tetragonal MgYSn₂ (I4/mmm, tetragonal) by r2SCAN => mean atomic volume 25 Å^3/atom
NaGaAs (C2/m), at 3 GPa by rSCAN => mean atomic volume 22 Å^3/atom
hexagonal BaAgP (P6̄m2, hexagonal), -4.5% strain applied along the [0001] axis by r2SCAN => mean atomic volume 25 Å^3/atom [expt.: unstrained BaAgP (P63/mmc): volume 25.76 Å³/atom (diffraction)]
orthorhombic CaMg₂CdO₄ (Cmmm, orthorhombic) by PBEsol => mean atomic volume 12 Å^3/atom
trigonal Ca₂Au₂PSb (P3m1, trigonal), under 4 GPa by r2SCAN => mean atomic volume 22 Å^3/atom
orthorhombic ordered InAs₀.₄Sb₀.₆ (Imm2, orthorhombic), biaxially strained by -1.5% in the (001) plane by HISS => mean atomic volume 31 Å^3/atom
Rb2HgTe (Fm-3m) by HSE06 => mean atomic volume 41 Å^3/atom
La4N3 (Pm-3m) by PBEsol => mean atomic volume 20 Å^3/atom
rock-salt SrO (Fm3̄m, cubic), +0.75% strain applied along the [001] axis by SCAN => mean atomic volume 17 Å^3/atom [expt.: unstrained SrO (Fm-3m): volume 17.19 Å³/atom (298 K, diffraction)]
AgCuAl2Se4 (I-42m) by HISS+SOC => mean atomic volume 23 Å^3/atom
orthorhombic Nd₂PtCu (Amm2, orthorhombic) by PBEsol => mean atomic volume 22 Å^3/atom
cubic MgScAu₂ (Fm3̄m, cubic) by rSCAN => mean atomic volume 18 Å^3/atom
rhombohedral In₄BP₂Sb₃ (R3m, rhombohedral) by HISS => mean atomic volume 27 Å^3/atom
trigonal CdLaPt₂Al₂ (P3̄m1, trigonal) by r2SCAN+SOC => mean atomic volume 20 Å^3/atom
hexagonal W₂AlC (P6₃/mmc, hexagonal), biaxially strained by -2.25% in the (101̄0) plane by AM05 => mean atomic volume 13 Å^3/atom
β-V₂O₅, -1.2% strain applied along the [100] axis by LDA => mean atomic volume 11 Å^3/atom [expt.: unstrained V2O5 (Pmmn): volume 12.91 Å³/atom (diffraction)]
Nb2Pd (Fmmm), +0.5% biaxial strain in the (100) plane by PBEsol => mean atomic volume 16 Å^3/atom
trigonal KLiZnTe₂ (P3m1, trigonal) by SevenNet-l3i5 (machine-learned potential) => mean atomic volume 30 Å^3/atom
Mg2STe (P3m1) by PBEsol => mean atomic volume 28 Å^3/atom
tetragonal NaBaZr₂O₆ (P4/mmm, tetragonal) by HSE06 => mean atomic volume 14 Å^3/atom
trigonal SnGe₃Si₈ (P3m1, trigonal) by LDA => mean atomic volume 21 Å^3/atom
ZnGa3Ge4 (Imm2) by PBEsol => mean atomic volume 18 Å^3/atom
orthorhombic ordered BeTe₀.₂₅Se₀.₇₅ (Amm2, orthorhombic) by r2SCAN => mean atomic volume 19 Å^3/atom
CdPb3S3Se (R3m) by r2SCAN => mean atomic volume 33 Å^3/atom